First-principles data

Experiment gives Al2 O4 Sr1 (P21) an optical gap of 6.5 eV (onset of fundamental absorption in VUV spectra). According to RS-DDH, Al2 O4 Sr1 (Pnma) has a theoretical E_g (direct) of 7.424 eV.
At the PBEsol level, As1 B4 N1 P2 (Pm) shows a V/N of 10.5 Å^3/atom.
At the PBEsol level, Cu1 Pt4 (Fmmm) shows a theoretical band-gap energy of 0.00 eV.
At the HSE06 level, Cd2 Hg2 S3 Se1 (C2) shows a V/N of 26.6 Å^3/atom.
At the LDA level, Br4 Cl1 Hf2 I1 (Pm) (remark: doubtful: it includes the strain energy of another functional's geometry) shows a formation energy from the elements of -1.61 eV per atom.
At the RPA@PBEsol level, RhCo2Sn (P4/mmm) (remark: doubtful: it includes the strain energy of another functional's geometry) shows a formation energy from the elements of -0.10 eV per atom.
According to rVV10, C2 Hg1 N2 Se2 (P21/c) (remark: without LO-TO splitting) has an ω_max(Γ) of 2108 cm-1.
According to HSE06, Au1 Ni1 Pd1 Ti1 (I-4m2) has a DOS within ~0.2 eV of E_F of 0.295 states/eV per atom and an average Fermi velocity of 6.021 10⁵ m/s.
According to LDA, Ba2 Cu1 Ge6 Pt1 (Amm2) has a DOS within ~0.2 eV of E_F of 0.312 states/eV per atom.
According to PBEsol, C1 Ge1 Si2 (P63mc) (-1.5% biaxial strain in the (0001) plane) has a phonon-limited basal-plane resistivity at room temperature of 34.99 μΩ·cm, an e-ph resistivity at room temperature (I ∥ c) of 47.63 μΩ·cm, an electron-phonon coupling constant λ of 0.600 and a mean free path of electrons at room temperature of 4.961 nm.
According to PBEsol, FrRbSe3S (Cm) has a DOS within ~0.4 eV of E_F of 0.453 states/eV per atom and a maximum phonon frequency at Γ (simulation cell) of 376.2 cm-1.
At the WC level, Cd2 Hg2 Mg1 S6 Zn1 (Cm) shows a ΔH_mix relative to Cd2Hg3ZnS6 (Cm) and Cd2Mg3ZnS6 (Cm) of -0.386 meV/atom.
In the lab, unstrained PtS (P42/mmc) shows a volume of 18.36 Å³/atom (diffraction). According to GFN1-xTB (tight binding), tetragonal PtS (+2% uniaxial strain along [100]) has a V/N of 18.8 Å^3/atom.
In the lab, HfO2 (P21/c) shows a highest zone-centre phonon of 773 cm⁻¹ (Raman scattering). According to PBEsol, anatase HfO2 (I41/amd) (remark: without LO-TO splitting) has an ω_max(Γ) of 646 cm-1.
According to r2SCAN, La2AgF8 (C2/m) has a lattice parameter a of 7.569 Å, a cell parameter along the b axis of 11.33 Å, a c-axis length of 4.423 Å, a mass density of 4.883 g/cm³, a mean nearest-neighbour distance of 2.233 Å and a lattice angle β of the conventional cell of 105.5 degrees.
According to DD-RSH-CAM+SOC, Cl6 Rb1 Sn2 Tl1 (R3) (on the lattice of RbTlPb2Cl6) has a theoretical band-gap energy of 3.41 eV.
At the PBEsol level, Pd1 V2 (P4/nmm) shows a DOS within ~0.2 eV of E_F of 0.889 states/eV per atom, a Voigt–Reuss–Hill shear modulus of 56.97 GPa, a Young's modulus E in the Hill approximation of 156.1 GPa, an elastic stiffness c11 of 281.4 GPa, an elastic stiffness c12 of 157.3 GPa and an elastic stiffness c13 of 168.6 GPa.
At the PBEsol level, Cu4 La1 Zn2 (I4/mmm) shows a formation energy from the elements of -0.19 eV per atom.
At the HSE06 level, Cu2 Ni1 W1 (Pmmm) shows a DOS within ~0.2 eV of E_F of 0.462 states/eV per atom, a Voigt–Reuss–Hill shear modulus of 46.11 GPa, a Young's modulus E in the Hill approximation of 128.4 GPa, an isotropic Poisson ratio (VRH) of 0.393, a longitudinal sound speed in the polycrystalline material of 4.609 km s⁻¹ and a transverse wave speed c_T in a polycrystalline solid of 1.939 km s⁻¹.
According to r2SCAN, Al1 Sb1 Te1 Zn1 (R3m) has a lattice parameter a of 4.348 Å, a c-axis length of 21.28 Å, a mass density of 4.886 g/cm³ and a mean nearest-neighbour distance of 2.639 Å.
According to rev-vdW-DF2, Cd4 Mg1 Te5 (I-4m2) (remark: doubtful: it includes the strain energy of another functional's geometry) has a formation energy from the elements of -0.48 eV per atom.
According to PBEsol, Cd2 Hg1 S2 Te1 (Imm2) (+3% biaxial strain in the (010) plane, other dimensions held) has an E_strained − E_unstrained of 17.43 meV/atom and an average in-plane normal stress (+ tensile, − compressive) of 3.151 GPa.
According to r2SCAN, CaAu2AgZn2 (P-3m1) (-2% biaxial strain in the (0001) plane) has a DOS within ~0.2 eV of E_F of 0.369 states/eV per atom, an E_strained − E_unstrained of 8.526 meV/atom and an average in-plane normal stress (+ tensile, − compressive) of -3.593 GPa.
At the HSE06 level, Cd3 Se2 Te3 Zn2 (Imm2) (+1% biaxial strain in the (010) plane) shows a min. optical phonon freq. at Γ (imag. as negative) of 32.06 cm-1.